compound & space group & case & method & result & lab value \\
\hline
scheelite CaO$_4$W & - & - & PBEsol & C$_{44}$ 28.00 GPa; ω$_{max}$(Γ) of the simulation cell 902.9 cm^-1; ν (Hill average) 0.342; longitudinal sound speed in the polycrystalline material 4.394 km s⁻¹; transverse elastic wave velocity in the polycrystal 2.151 km s⁻¹; elastic Debye temperature θ$_D$ 307.1 K & C44 33.7 GPa (scheelite, single crystal, 298 K), Poisson's ratio 0.299 (tetragonal, 293 K, Hill average of single-crystal elastic constants), longitudinal speed of sound 4.553 km/s (tetragonal, 295 K, Hill average of single-crystal elastic constants), transverse speed of sound 2.472 km/s (tetragonal, 293 K, Hill average of single-crystal elastic constants), Debye temperature 349.5 K (tetragonal, 293 K, from elastic constants, Hill average of measured adiabatic single-crystal elastic constants) \\
AgCu$_2$Ni & I4/mmm & - & MACE-MPA-0 (machine-learned potential) & C$_{44}$ 71.78 GPa; ν (Hill average) 0.348; longitudinal sound speed in the polycrystalline material 4.529 km s⁻¹; transverse elastic wave velocity in the polycrystal 2.185 km s⁻¹; elastic Debye temperature θ$_D$ 309.3 K & - \\
4H-Au & P6$_3$/mmc & - & EAM (force field) & C$_{44}$ 22.45 GPa; ν (Hill average) 0.420; longitudinal sound speed in the polycrystalline material 3.254 km s⁻¹; transverse elastic wave velocity in the polycrystal 1.206 km s⁻¹; elastic Debye temperature θ$_D$ 158.5 K & Au (Fm-3m): longitudinal speed of sound 3.24 km/s (polycrystal, 295 K), transverse speed of sound 1200 m/s, or 1.2 km/s (293 K, hard-drawn), Debye temperature 165 K (low-temperature value); Au (fcc, Fm-3m): Poisson's ratio 0.42 \\
anatase-type ZrO2 & I41/amd & - & PBEsol & C$_{44}$ 17.76 GPa; ω$_{max}$(Γ) of the simulation cell 779.9 cm^-1; ν (Hill average) 0.403; longitudinal sound speed in the polycrystalline material 6.991 km s⁻¹; transverse elastic wave velocity in the polycrystal 2.815 km s⁻¹; elastic Debye temperature θ$_D$ 391.8 K & ZrO2 (phase not stated): Poisson's ratio 0.31 (298 K), longitudinal speed of sound 7020 m/s (ceramic, sample density 5.70 g/cm3), transverse speed of sound 3.66 km/s (ceramic, sample density 5.70 g/cm3) \\
quartz (O$_2$Si) & P3$_1$21 & - & PET-OMAD-S (machine-learned potential) & C$_{44}$ 52.54 GPa; ν (Hill average) 0.072; longitudinal sound speed in the polycrystalline material 5.798 km s⁻¹; transverse elastic wave velocity in the polycrystal 3.936 km s⁻¹; elastic Debye temperature θ$_D$ 545.1 K & C44 57.8 GPa (quartz, single crystal), Poisson's ratio 0.082 (trigonal, polycrystal, 293 K), longitudinal speed of sound 5970 m/s (quartz, mean over crystal orientations), transverse speed of sound 4.05 km/s (Voigt-Reuss-Hill average of measured elastic constants), Debye temperature 572 K (α, calorimetric, from low-temperature specific heat) \\
Ag & Fm$\bar{3}$m & under 9 GPa & PBEsol & C$_{44}$ 74.38 GPa; ν (Hill average) 0.372; longitudinal sound speed in the polycrystalline material 4.517 km s⁻¹; transverse elastic wave velocity in the polycrystal 2.040 km s⁻¹; elastic Debye temperature θ$_D$ 273.8 K & Ag (Fm-3m) at ambient pressure: C44 46.12 GPa (300 K, adiabatic), longitudinal speed of sound 3600 m/s (typical value), transverse speed of sound 1.59 km/s (polycrystal, 293 K); Ag (fcc, Fm-3m) at ambient pressure: Poisson's ratio 0.37 (298 K), Debye temperature 225 K \\
chalcopyrite AgInTe$_2$ & - & - & PBEsol & C$_{44}$ 20.19 GPa; ω$_{max}$(Γ) of the simulation cell 165.1 cm^-1; ν (Hill average) 0.354; longitudinal sound speed in the polycrystalline material 3.259 km s⁻¹; transverse elastic wave velocity in the polycrystal 1.550 km s⁻¹; elastic Debye temperature θ$_D$ 161.9 K & longitudinal speed of sound 3.159 km/s (diamond-like, ceramic, ultrasonic resonance interference), transverse speed of sound 1.5 km/s (at room temperature, by ultrasonic pulse-echo, on a polycrystal), Debye temperature 156 K (calorimetric, low-temperature heat capacity) \\
zinc-blende CSn & F$\bar{4}$3m & - & PBEsol & C$_{44}$ 119.0 GPa; ν (Hill average) 0.232; H$_V$ (empirical estimate) 13.32 GPa; longitudinal sound speed in the polycrystalline material 6.093 km s⁻¹; transverse elastic wave velocity in the polycrystal 3.599 km s⁻¹; elastic Debye temperature θ$_D$ 471.8 K & - \\
C$_2$SiTi & P$\bar{4}$m2 & - & PET-OMAD-S (machine-learned potential) & C$_{44}$ 60.86 GPa; ν (Hill average) 0.332; longitudinal sound speed in the polycrystalline material 8.828 km s⁻¹; transverse elastic wave velocity in the polycrystal 4.431 km s⁻¹; elastic Debye temperature θ$_D$ 653.3 K & - \\
fluorite-type PtAl2 & Fm-3m & - & PBEsol & C$_{44}$ 46.29 GPa; ν (Hill average) 0.365; longitudinal sound speed in the polycrystalline material 4.919 km s⁻¹; transverse elastic wave velocity in the polycrystal 2.267 km s⁻¹; elastic Debye temperature θ$_D$ 295.3 K & - \\
Heusler LuNi$_2$Sn & - & - & PBEsol & C$_{44}$ 52.61 GPa; ν (Hill average) 0.344; longitudinal sound speed in the polycrystalline material 4.257 km s⁻¹; transverse elastic wave velocity in the polycrystal 2.078 km s⁻¹; elastic Debye temperature θ$_D$ 277.5 K & - \\
NaS$_2$Ti & R$\bar{3}$m & - & PET-OMAD-S (machine-learned potential) & C$_{44}$ 39.44 GPa; ν (Hill average) 0.245; longitudinal sound speed in the polycrystalline material 6.014 km s⁻¹; transverse elastic wave velocity in the polycrystal 3.494 km s⁻¹; elastic Debye temperature θ$_D$ 444.2 K & - \\
rhombohedral Sb & R-3m & - & PET-OMAD-S (machine-learned potential) & C$_{44}$ 31.51 GPa; ω$_{max}$(Γ) of the simulation cell 135.5 cm^-1; ν (Hill average) 0.232; longitudinal sound speed in the polycrystalline material 3.254 km s⁻¹; transverse elastic wave velocity in the polycrystal 1.921 km s⁻¹; elastic Debye temperature θ$_D$ 204.5 K & C44 39.5 GPa (295 K, quoted from Pace et al.), Poisson's ratio 0.33 (rhombohedral, polycrystal, derived from measured elastic moduli), longitudinal speed of sound 3.4 km/s, transverse speed of sound 1800 m/s (α-As type), Debye temperature 211 K (low-temperature value) \\
AlB2-type B$_2$Zr & P6/mmm & under 5 GPa & PET-OMAD-S (machine-learned potential) & C$_{44}$ 238.3 GPa; ν (Hill average) 0.152; longitudinal sound speed in the polycrystalline material 9.034 km s⁻¹; transverse elastic wave velocity in the polycrystal 5.788 km s⁻¹; elastic Debye temperature θ$_D$ 882.9 K & B2Zr (AlB2 type, P6/mmm) at ambient pressure: Poisson's ratio 0.144; B2Zr (P6/mmm) at ambient pressure: Debye temperature 585 K; B2Zr (hexagonal, P6/mmm) at ambient pressure: C44 248 GPa \\
bcc W & - & - & PBEsol & C$_{44}$ 152.2 GPa; ν (Hill average) 0.292; longitudinal sound speed in the polycrystalline material 5.257 km s⁻¹; transverse elastic wave velocity in the polycrystal 2.849 km s⁻¹; elastic Debye temperature θ$_D$ 377.9 K & C44 151 GPa (bcc, single crystal, 298 K), Poisson's ratio 0.27 (polycrystal, 298 K, typical value, isotropic), longitudinal speed of sound 5410 m/s, or 5.41 km/s, transverse speed of sound 2.88 km/s, Debye temperature 315 K (calorimetric, fit at T near theta/2) \\
AlB2-type B$_2$Ta & P6/mmm & - & PET-OMAD-S (machine-learned potential) & C$_{44}$ 222.2 GPa; ω$_{max}$(Γ) of the simulation cell 776.9 cm^-1; ν (Hill average) 0.223; longitudinal sound speed in the polycrystalline material 6.415 km s⁻¹; transverse elastic wave velocity in the polycrystal 3.830 km s⁻¹; elastic Debye temperature θ$_D$ 605.9 K & Debye temperature 452 K (calorimetric, low-temperature heat capacity) \\
trigonal Bi$_2$Mg$_3$ & - & - & LDA & C$_{44}$ 16.09 GPa; ν (Hill average) 0.335; longitudinal sound speed in the polycrystalline material 3.280 km s⁻¹; transverse elastic wave velocity in the polycrystal 1.634 km s⁻¹; elastic Debye temperature θ$_D$ 181.6 K & longitudinal speed of sound 3.12 km/s (polycrystal, resonant ultrasound spectroscopy), transverse speed of sound 1.522 km/s (polycrystal, resonant ultrasound spectroscopy), Debye temperature 175 K (single crystal, calorimetric, T^3 term of low-temperature heat capacity) \\
Pd & Fm-3m & - & PBE & C$_{44}$ 61.87 GPa; ν (Hill average) 0.385; longitudinal sound speed in the polycrystalline material 4.408 km s⁻¹; transverse elastic wave velocity in the polycrystal 1.908 km s⁻¹; elastic Debye temperature θ$_D$ 258.5 K & C44 71.6 GPa (fcc), Poisson's ratio 0.393 (polycrystal, 291 K, pure, cast), longitudinal speed of sound 4540 m/s, or 4.54 km/s (fcc, 293 K), transverse speed of sound 1900 m/s, or 1.9 km/s (fcc), Debye temperature 274 K (low-temperature value) \\
InN$_2$Sc & R3m & - & PET-OMat-S (machine-learned potential) & C$_{44}$ 37.01 GPa; ν (Hill average) 0.333; longitudinal sound speed in the polycrystalline material 6.129 km s⁻¹; transverse elastic wave velocity in the polycrystal 3.064 km s⁻¹; elastic Debye temperature θ$_D$ 411.7 K & - \\
Al$_2$LiRh & Fm$\bar{3}$m & - & PBEsol & C$_{44}$ 104.3 GPa; ν (Hill average) 0.285; longitudinal sound speed in the polycrystalline material 6.504 km s⁻¹; transverse elastic wave velocity in the polycrystal 3.565 km s⁻¹; elastic Debye temperature θ$_D$ 498.5 K & - \\
AgCo$_2$Mo & P4/mmm & - & MACE-MPA-0 (machine-learned potential) & C$_{44}$ 102.8 GPa; ν (Hill average) 0.326; longitudinal sound speed in the polycrystalline material 5.254 km s⁻¹; transverse elastic wave velocity in the polycrystal 2.671 km s⁻¹; elastic Debye temperature θ$_D$ 374.2 K & - \\
SnSi3 & P3m1 & +2% biaxial strain in the (0001) plane & PBEsol & C$_{44}$ 35.11 GPa; strain energy 9.260 meV/atom; mean in-plane stress σ$_∥$ (positive = tensile) 3.135 GPa; ν (Hill average) 0.235; longitudinal sound speed in the polycrystalline material 5.792 km s⁻¹; transverse elastic wave velocity in the polycrystal 3.409 km s⁻¹ & - \\
AlGa$_2$P$_3$ & P3m1 & - & PET-OMAD-S (machine-learned potential) & C$_{44}$ 38.60 GPa; ν (Hill average) 0.267; H$_V$ (empirical estimate) 6.649 GPa; longitudinal sound speed in the polycrystalline material 6.246 km s⁻¹; transverse elastic wave velocity in the polycrystal 3.523 km s⁻¹; elastic Debye temperature θ$_D$ 428.2 K & - \\
3C-CSi & F$\bar{4}$3m & - & PBEsol & C$_{44}$ 244.9 GPa; ν (Hill average) 0.169; H$_V$ (empirical estimate) 28.37 GPa; longitudinal sound speed in the polycrystalline material 12.10 km s⁻¹; transverse elastic wave velocity in the polycrystal 7.637 km s⁻¹; elastic Debye temperature θ$_D$ 1149 K & C44 236 GPa, Poisson's ratio 0.181 (cubic, polycrystal, 293 K), microindentation hardness 25.5 GPa (β), longitudinal speed of sound 11.2 km/s (cubic), Debye temperature 1200 K (3C); CSi (phase not stated): transverse speed of sound 7485 m/s (ceramic) \\
scheelite SrWO4 & I41/a & - & PBEsol & C$_{44}$ 31.25 GPa; ω$_{max}$(Γ) of the simulation cell 912.2 cm^-1; ν (Hill average) 0.305; longitudinal sound speed in the polycrystalline material 4.223 km s⁻¹; transverse elastic wave velocity in the polycrystal 2.235 km s⁻¹; elastic Debye temperature θ$_D$ 305.0 K & - \\
TiTaZrAl5 & P4/mmm & - & PET-OMAD-S (machine-learned potential) & C$_{44}$ 83.77 GPa; ν (Hill average) 0.249; longitudinal sound speed in the polycrystalline material 5.885 km s⁻¹; transverse elastic wave velocity in the polycrystal 3.404 km s⁻¹; elastic Debye temperature θ$_D$ 441.4 K & - \\
AgBiS$_2$ & R$\bar{3}$m & - & PET-OMAD-S (machine-learned potential) & C$_{44}$ 17.89 GPa; ν (Hill average) 0.364; longitudinal sound speed in the polycrystalline material 3.541 km s⁻¹; transverse elastic wave velocity in the polycrystal 1.635 km s⁻¹; elastic Debye temperature θ$_D$ 198.0 K & AgBiS2 (cation-disordered rock salt cubic, Fm-3m): longitudinal speed of sound 3047 m/s, transverse speed of sound 1476 m/s, or 1.476 km/s \\
AgO$_2$Y & P6$_3$/mmc & - & PET-OMAD-S (machine-learned potential) & C$_{44}$ 25.64 GPa; ν (Hill average) 0.325 & - \\
rock-salt SY & - & - & PBEsol & C$_{44}$ 25.01 GPa; ν (Hill average) 0.294; longitudinal sound speed in the polycrystalline material 5.870 km s⁻¹; transverse elastic wave velocity in the polycrystal 3.170 km s⁻¹; elastic Debye temperature θ$_D$ 386.0 K & C44 30 GPa, Poisson's ratio 0.284 (NaCl type, polycrystal), longitudinal speed of sound 5.794 km/s (single crystal, isotropic average of ultrasonic single-crystal elastic constants), transverse speed of sound 3.181 km/s (single crystal, isotropic average of ultrasonic single-crystal elastic constants), Debye temperature 387 K (NaCl structure, from elastic constants) \\
NaLiCo2O4 & R-3m & 1 + 1 superlattice & PET-MAD-S 1.6 (machine-learned potential) & C$_{44}$ 65.72 GPa; ν (Hill average) 0.243; longitudinal sound speed in the polycrystalline material 7.313 km s⁻¹; transverse elastic wave velocity in the polycrystal 4.258 km s⁻¹; elastic Debye temperature θ$_D$ 685.6 K & - \\
InN$_4$Sc$_3$ & I4/mmm & - & PET-OMAD-S (machine-learned potential) & C$_{44}$ 144.7 GPa; ν (Hill average) 0.222; longitudinal sound speed in the polycrystalline material 8.221 km s⁻¹; transverse elastic wave velocity in the polycrystal 4.912 km s⁻¹; elastic Debye temperature θ$_D$ 716.9 K & - \\
AlBGaP$_3$ & P3m1 & - & PET-OMAD-S (machine-learned potential) & C$_{44}$ 48.51 GPa; ν (Hill average) 0.265; H$_V$ (empirical estimate) 8.168 GPa; longitudinal sound speed in the polycrystalline material 7.254 km s⁻¹; transverse elastic wave velocity in the polycrystal 4.100 km s⁻¹; elastic Debye temperature θ$_D$ 525.5 K & - \\